Calculated properties

TiSe5 in Cmcm, -1.2% biaxial strain in the (010) plane; PET-MAD-S 1.6+D3(BJ) (machine-learned potential); volume: 23.7 Å³ per atom
orthorhombic Al6N3P2As in Pmm2, #25; DFT-r2SCAN; volume: 12.4 Å³ per atom
triclinic In2ZnS2TeSe in P1, #1; DFT-PBEsol; volume: 26.4 Å³ per atom
rhombohedral yttrium scandium oxide (Y3ScO6) in R-3, #148, under an applied pressure of 8 GPa; DFT-r2SCAN; volume: 13.5 Å³ per atom
Sc5BiSiSe3S2 in Cm; DFT-r2SCAN; volume: 21.9 Å³ per atom
CdPb5S2Se4 in P1; DFT-r2SCAN; volume: 27.8 Å³ per atom
monoclinic WSe3O12 in C2, #5, ε_[001] = -2%, uniaxial; DFT-HSE06; volume: 9.4 Å³ per atom
tetragonal SnMg2SiN4 in I-4, #82; DFT (LDA); volume: 12.0 Å³ per atom
monoclinic silver bismuth gallium selenide (Ag2BiGaSe4) in C2/m, #12; DFT-r2SCAN; volume: 22.5 Å³ per atom
ZrCoNiZn in F222, +3% biaxial strain in the (110) plane; DFT-PBEsol (remark: doubtful: it relaxed to a cell whose proportions differ from the given one's by over 8%); volume: 13.7 Å³ per atom
B2 RuNb in Pm-3m, #221; BEEF-vdW; volume: 16.1 Å³ per atom [experiment: volume = 16.14 Å³/atom (diffraction)]
ScIrFeB2 in I-4m2; DFT-PBEsol; volume: 11.2 Å³ per atom
KLiCdS2 in C2/m; DFT-r2SCAN; volume: 24.8 Å³ per atom
orthorhombic tin oxide (SnO) in Pnma, #62; DFT (LDA) (remark: doubtful: it relaxed to a cell whose proportions differ from the given one's by over 8%); volume: 16.7 Å³ per atom [experiment: SnO (P4/nmm): volume = 18.13 Å³/atom (296 K, diffraction)]
rhombohedral indium gallium nitride (In2Ga3N5) in R3m, #160; DFT-PBEsol; volume: 13.0 Å³ per atom
triclinic Pb2ZnMg3S4Se2 in P1, #1, (001)-plane biaxial strain: +0.75%; PET-OMat-S (machine-learned potential); volume: 27.2 Å³ per atom
tetragonal KRbH2I4 in I422, #97, ε_[100] = -1.5%, uniaxial; SevenNet-l3i5+D3(BJ) (machine-learned potential); volume: 34.5 Å³ per atom
tetragonal intermetallic Pd9NiIn2 in P4/mmm, #123; PET-OMat-S (machine-learned potential); volume: 15.7 Å³ per atom
rhombohedral intermetallic Zr2OsCo in R-3m, #166, (110)-plane biaxial strain: -3%; SevenNet-0 (machine-learned potential) (remark: not the ground state); volume: 17.0 Å³ per atom
tetragonal vanadium sulfide (V5S4) in I4/m, #87; DFT-r2SCAN; volume: 14.1 Å³ per atom [experiment: volume = 14.47 Å³/atom (diffraction)]
cubic vanadium chromium germanide (V6CrGe) in Pm-3, #200, ε_[001] = -2.4%, uniaxial; MACE-MPA-0 (machine-learned potential); volume: 12.8 Å³ per atom
rhombohedral Ge3Bi2Te6 in R3m, #160, under an applied pressure of 4 GPa; rVV10; volume: 29.4 Å³ per atom [experiment: Ge3Bi2Te6 (R3m) at ambient pressure: volume = 28.37 Å³/atom (diffraction)]
tetragonal KCsH2Br4 in I422, #97; DFT-r2SCAN; volume: 31.9 Å³ per atom
FeSi-type AlPt, ε_[001] = -0.8%, uniaxial; PBEsol+SOC; volume: 14.4 Å³ per atom
monoclinic Bi4Te4SeS in P2/m, #10, ε_[010] = -1.5%, uniaxial; rev-vdW-DF2; volume: 32.1 Å³ per atom
zircon-type VLaO4; vdW-DF-cx; volume: 15.2 Å³ per atom [experiment: VLaO4 (P21/c): volume = 13.90 Å³/atom (293 K, diffraction)]
trigonal tin lead silicide (Sn5Pb4Si3) in P3m1, #156, under an applied pressure of 0.5 GPa; DFT-PBEsol; volume: 32.2 Å³ per atom
In5BAs6 in Pm, +1% biaxial strain in the (001) plane; DFT-PBEsol; volume: 25.7 Å³ per atom
Ti3NbCN3 in Amm2; PET-OMat-S (machine-learned potential); volume: 10.1 Å³ per atom
rhombohedral intermetallic V3Cr4 in R-3, #148, under an applied pressure of 2.5 GPa; DFT-r2SCAN; volume: 11.9 Å³ per atom
MgZn4Se2Te3 in R3m; MACE-MPA-0 (machine-learned potential); volume: 28.3 Å³ per atom
hexagonal nickel zinc gallium nitride (Ni4ZnGaN2) in P-6m2, #187; DFT-PBEsol; volume: 10.4 Å³ per atom